Calculated properties

In6Cd2ZnY3 in #12; r2SCAN; volume: 23.4 Å³ per atom
CuTi3 in #225; HSE12s (remark: doubtful: the cells may be in different spin or electronic states, so their differences needn't come from the stated change); volume: 16.3 Å³ per atom [experimental value: CuTi3 (P4/mmm): volume = 15.53 Å³/atom (diffraction)]
In2Al3P5 in I-4m2, at 3 GPa; GFN1-xTB (tight binding); volume: 22.5 Å³ per atom
Ta3AsP2 in P-6m2; LDA; volume: 15.7 Å³ per atom
Te2Se in #160, (0001) biaxial strain, ε = -2%; LDA; volume: 28.7 Å³ per atom
indium monophosphide (InP), (110) biaxial strain, ε = +2%; PBEsol; volume: 26.1 Å³ per atom [experimental value: unstrained InP (F-43m): volume = 25.03 Å³/atom (diffraction)]
Cu4Hg in #87; PBEsol; volume: 13.1 Å³ per atom
InBSb2 in P-4m2, +1.6% uniaxial strain along [001]; PBEsol; volume: 25.5 Å³ per atom
Nb6As5P in #189; PBEsol; volume: 16.9 Å³ per atom
Au3Ca2Si in #166; LDA; volume: 19.2 Å³ per atom
Rb2YScSe4 in P2/m; vdW-DF2; volume: 31.2 Å³ per atom
SiGe3O8 in P1; PBEsol; volume: 16.7 Å³ per atom
Zn2Pb3Se2Te3 in #160; HSE06; volume: 35.6 Å³ per atom
NiPtAg2O4 in P2/m, +1.5% uniaxial strain along [010]; PBEsol; volume: 12.7 Å³ per atom
RbPbTlBr6 in P312, +0.75% biaxial strain in the (11-20) plane; r2SCAN; volume: 40.7 Å³ per atom
CaBaOS in #186; SevenNet-l3i5 (machine-learned potential); volume: 26.5 Å³ per atom
Pt3Ir3Nb2 in #69; r2SCAN; volume: 15.2 Å³ per atom
L12 AgPd3, (001) biaxial strain, ε = -2.25%; optB88-vdW; volume: 15.5 Å³ per atom
AgBaP in #194; HSE06; volume: 26.1 Å³ per atom [experimental value: volume = 25.76 Å³/atom (diffraction)]
hexagonal perovskite Nb4Ba5O15; r2SCAN+D3(BJ); volume: 14.2 Å³ per atom [experimental value: volume = 14.28 Å³/atom (298 K, diffraction)]
HgZnTe2 in #156, (11-20) biaxial strain, ε = -3%; SevenNet-l3i5 (machine-learned potential); volume: 32.3 Å³ per atom
AgLiIn2Se4 in I-4; rev-vdW-DF2; volume: 27.8 Å³ per atom
ZnPtGe4N4 in #132; r2SCAN+rVV10 (remark: doubtful: it relaxed to a cell whose proportions differ from the given one's by over 8%); volume: 29.6 Å³ per atom
B2Se2ClF in #38; rVV10; volume: 22.8 Å³ per atom